DFT results

Formula & Symmetry & System & Functional & V/N [Å^3/atom] & experiment \\
\hline
tetragonal TiGeO$_4$ & I-4m2, No. 119 & (110) biaxial strain, ε = -1.2% & HSE & 10.8 & - \\
orthorhombic NbRuN$_2$ & Pmc2$_1$, No. 26 & - & SevenNet-0 (machine-learned potential) & 12.4 & - \\
tetragonal GaAl$_5$P$_6$ & P-4m2, No. 115 & at 3 GPa & GGA-PBEsol & 19.8 & - \\
C15 NbCr$_2$ & Fd-3m, No. 227 & uniaxial [110] strain of -2.4% & GGA-PBEsol & 13.4 & unstrained NbCr2 (Fd-3m): volume = 14.13 Å³/atom (diffraction) \\
tetragonal NbVAu$_2$ & P4/mmm, No. 123 & (110) biaxial strain, ε = +0.75% & HSE & 16.3 & - \\
orthorhombic CaAg$_2$ & Imma, No. 74 & (010) biaxial strain, ε = -3% & DFT-LDA & 20.8 & unstrained CaAg2 (Imma): volume = 23.05 Å³/atom (diffraction) \\
orthorhombic In$_4$GaSb$_5$ & Imm2, No. 44 & - & GGA-PBEsol & 33.4 & - \\
wurtzite indium nitride & - & uniaxial [1-100] strain of +1.5% & GFN1-xTB (tight binding) & 17.5 & unstrained InN (P63mc): volume = 15.39 Å³/atom (diffraction) \\